First-principles data

As measured, PbS (Fm-3m) has a volume of 26.15 Å³/atom (diffraction).
Task: estimate the PBEsol+D3 result for lead(II) sulfide (Pm-3m, #221).
Answer: V/N 22.4 Å3/atom

Task: estimate the SevenNet-0 (machine-learned potential) result for In2Ga2P3Sb (Cm).
Answer: isotropic shear modulus μ (Hill approximation) 19.51 GPa, VRH-averaged elastic modulus E 51.68 GPa, VRH Poisson's ratio 0.324, Vickers hardness predicted by an empirical model 2.946 GPa, longitudinal wave velocity of the polycrystalline aggregate 3.979 km/s and shear sound speed (polycrystalline) 2.029 km/s

Q: What does DSH give for C4H5N3O5 (P-1, #2) ((001) in-plane biaxial strain of +1.5%, no out-of-plane cell relaxation)?
A: The calculated band gap is 5.66 eV.

Q: What does SevenNet-0 (machine-learned potential) give for Au1 Co1 Mg4 Rh2 (R-3m, #166)?
A: The K0 is 94 GPa.

Task: estimate the LDA result for LaNd2SnO (P4/mmm) (+2% biaxial strain in the (001) plane) (remark: doubtful).
Answer: mean density of states in a window of roughly ±0.2 eV centred on EF 4.631 states/eV per atom

Task: estimate the LDA (VWN) result for Al4 Co3 Ni1 (P4/mmm, #123).
Answer: mean density of states in a window of roughly ±0.2 eV centred on EF 0.587 states/eV per atom

Q: What does r²SCAN+D3(BJ)-ATM give for C4H6N4O3S2 (P-1, #2) (P = 2 GPa) (remark: doubtful: the cell isn't fully relaxed)?
A: The calculated direct band gap is 3.511 eV.

Q: What does LDA give for B2 Mg1 Mn2 (I4/mmm, #139)?
A: The V/N is 9.6 Å3/atom.

Q: What does r2SCAN give for Hf4Sb2AsP (P-3m1)?
A: The C33 is 206.5 GPa, the C44 is 115.6 GPa, the VRH Poisson's ratio is 0.264, the longitudinal wave velocity of the polycrystalline aggregate is 4.557 km/s, the shear sound speed (polycrystalline) is 2.580 km/s and the ΘD (elastic) is 309.1 K.

Q: What does TM give for Sc5In3 (Cmmm)?
A: The mean density of states in a window of roughly ±0.2 eV centred on EF is 1.254 states/eV per atom.

Q: What does HSE06 give for Ca1 Mg1 O10 Ti4 (Amm2, #38) (+1% axial strain in the [001] direction)?
A: The longest O bond length in the first coordination shell is 2.145 Å.

Q: What does r2SCAN give for Bi2RuAlO6 (R-3) (+1% biaxial strain in the (0001) plane)?
A: The V/N is 11.8 Å3/atom.

Q: What does r2SCAN give for C4 Mo1 Si2 Ti1 (P3m1, #156)?
A: The C33 is 365.8 GPa, the C44 is 66.91 GPa, the VRH Poisson's ratio is 0.305, the longitudinal wave velocity of the polycrystalline aggregate is 8.640 km/s, the shear sound speed (polycrystalline) is 4.580 km/s and the ΘD (elastic) is 671.5 K.

Q: What does PBEsol give for TbTeF (P4/nmm)?
A: The E_form is -2.55 eV atom⁻¹.

Q: What does HSE06+D3 give for H4 O2 S1 Se1 Si2 (Pc, #7)?
A: The minimum first-shell coordination distance d_min of Si is 1.462 Å and the longest Si bond length in the first coordination shell is 1.474 Å.

Q: What does HSE03 give for Br1 C1 N1 (Imm2, #44)?
A: The calculated band gap is 6.08 eV.

Task: estimate the HSEsol result for Li1 Rh1 Si1 Zr1 (F-43m, #216).
Answer: V/N 14.2 Å3/atom

Task: estimate the LDA result for Co1 Ga1 Ge1 (P4/nmm, #129) (biaxially strained by -2.4% in the (001) plane) (remark: doubtful: the smearing may have much effect on the result).
Answer: highest spin magnetic moment among all atomic sites 0.000 Bohr magnetons

Task: estimate the MACE-MPA-0 (machine-learned potential) result for C1 N4 Nb1 Ti4 (R3m, #160).
Answer: E_form -1.47 eV atom⁻¹

Task: estimate the OFR2 result for Cd1 Pb2 Pd3 Y3 (Amm2, #38).
Answer: calculated band gap 0.00 eV

Task: estimate the PBEsol result for Ca1 Mg2 Ru1 (Cmcm, #63).
Answer: V/N 21.6 Å3/atom

Q: What does PBEsol give for F3 In2 Sb3 Sc2 (C2, #5) (remark: doubtful: it relaxed to a cell whose proportions differ from the given one's by over 8%)?
A: The V/N is 24.8 Å3/atom.

Q: What does revTPSS give for Cu1 Ni2 (P-3m1, #164) (biaxially strained by +1.5% in the (0001) plane)?
A: The mean density of states in a window of roughly ±0.2 eV centred on EF is 1.267 states/eV per atom, the Fermi-surface average of vF is 2.616 10⁵ m/s, the spin polarization around the Fermi energy is -69.93 %, the highest spin magnetic moment among all atomic sites is 0.503 Bohr magnetons, the elastic strain energy is 5.470 meV/atom and the direction-averaged in-plane stress σip (positive for tension) is 6.184 GPa.

Q: What does LDA give for Hf3 Li1 Pt1 Zr3 (R3, #146)?
A: The mean density of states in a window of roughly ±0.2 eV centred on EF is 1.370 states/eV per atom.